Computed values

Cs₂PtF₆ (Fm3̄m), O_{F} center, O doping level: 16.7% by B3LYP => theoretical widest gap near the Fermi level 2.405 eV, theoretical gap between filled and empty levels 0.000 eV, net spin moment of the cell 1 μB, largest spin moment on one atom 0.620 μB
GaAlSbBi, (112̄0) thin film, thickness t ≈ 9 Å (ordered-cell indices) by DFT (PBE) => lattice constant a 7.752 Å, lattice constant b 7.754 Å, mean distance to the nearest neighbour 2.712 Å, height between the outermost atoms 7.542 Å
CaZnSnSe₄ (Aem2) by PET-MAD-S 1.6 (machine-learned potential) => volume 28 Å³ per atom
MoSSe (P6̄m2), Cl_{S} center, 1 in every 8 substituted by rev-vdW-DF2 => theoretical widest gap near the Fermi level 0.369 eV, theoretical gap between filled and empty levels 0.000 eV [measured: MoSSe (Janus 1H monolayer, P3m1): optical gap = 1.75 eV (monolayer, 77 K, photoluminescence)]